Computed values

BeHgZn2S4 (R3m), -1.5% uniaxial strain along [1-100] by DFT (PBEsol) -> strain energy 1.053 meV/atom, stress along the uniaxial loading direction (positive for tension) -1.158 GPa
Al6MoWCo4 (I4/mmm), on the lattice of Ti6MoWCo4 by r2SCAN meta-GGA -> net magnetic moment μ 0.24 μB per atom
Zr$_2$As (#139), uniaxial strain ε = -1% along [001] by mTASK -> DOS near E$_F$ (about ±0.2 eV) 0.517 states/eV per atom
SnAg$_2$Au$_3$ (#155) by DFT (PBEsol) -> ρ$_{0λ}$ along c 21.00 10⁻¹⁶ Ω m²
TlHg (#221) by DFT-LDA -> atomic volume 24.9 Å3/atom [experiment: volume = 25.64 Å³/atom (diffraction)]
NaGaS2 (P-3m1) by WC -> ΔH$_f$ -1.01 eV atom⁻¹
PbRaSe2 (R-3m) by HSE06 hybrid DFT -> theoretical density 7.139 g/cm3, mean nearest-neighbour distance 3.209 Å, unit-cell edge length a 4.601 Å, lattice constant c 22.50 Å, mean bond length between the Pb site and its 6 nearest neighbours 3.164 Å
SnZnS$_3$ (#148) by DFT-LDA -> computed E$_{gap}$ 1.14 eV
Al$_3$NiCoRu (#99), +2% biaxial strain in (001), no Poisson relaxation by DFT (PBEsol) -> phonon-limited in-plane resistivity ρ$_{ab}$ at room temperature 10.63 μΩ·cm, ρ$_{ph}$(300 K) along c 11.98 μΩ·cm, electron-phonon coupling parameter 0.149, electron mean free path at room temperature 19.17 nm
B$_5$N$_3$PAs (#44), +2.25% [001]/[100] shear strain by PET-OMAD-S (machine-learned potential) (remark: without LO-TO splitting) -> top zone-centre optical mode 1009 1/cm
Cu$_2$Ti (#227) by DFT (PBEsol) -> compression modulus 149 GPa
IrSF (#156) by PBEsol+D3(BJ)-ATM+SOC (remark: without LO-TO splitting) -> top zone-centre optical mode 468 1/cm
GaIn$_5$As$_2$P$_2$Sb$_2$ (#5) by DFT (PBEsol) -> atomic volume 28.2 Å3/atom
SrZnNiSi2N (F222) by HISS -> atomic volume 15.4 Å3/atom
W$_4$Al (#87) by EAM (force field) -> atomic volume 16.4 Å3/atom
BeZn3Se4 (P-43m) by DFT (PBEsol) -> theoretical density 5.177 g/cm3, mean nearest-neighbour distance 2.323 Å, unit-cell edge length a 5.508 Å, average distance d$_{avg}$ from Zn to the 4 nearest atoms 2.430 Å, average distance d$_{avg}$ from Be to the 4 nearest atoms 2.259 Å
Mg$_2$SeTe (#122), (100) in-plane biaxial strain of -1.5% by r2SCAN meta-GGA -> strain energy 1.889 meV/atom, average in-plane normal stress (+ tensile, − compressive) -0.683 GPa
NbNaCs$_2$Se$_4$ (#121) by DFT (PBEsol) -> CBM effective mass 0.76 m0
WVCN (#156), uniaxial strain ε = +0.8% along [11-20] by rev-vdW-DF2 -> DOS near E$_F$ (about ±0.2 eV) 0.222 states/eV per atom, ⟨v$_F$⟩ 2.672 10⁵ m/s
HfZrS3Se (Pm) by r2SCAN+D3(BJ) -> computed E$_{gap}$ 1.07 eV
WHfS4 (P-6m2) by HSE06+D3(BJ) -> lowest zone-center optical phonon frequency (negative if imaginary) 26.86 1/cm
WY$_2$N$_4$ (#70) by TASK -> hole eff. mass (directional harmonic avg.) 1.538 m0
SnZn$_2$Zr$_2$ (#65) by HSE06 hybrid DFT -> lowest zone-center optical phonon frequency (negative if imaginary) 90.19 1/cm
ZnMgO$_2$ (#164) by HSE06 hybrid DFT -> computed smallest valence-to-conduction band gap at the same k-point 3.727 eV [experiment: ZnMgO2 (alloy, P63mc): band gap = 4.5 eV (film)]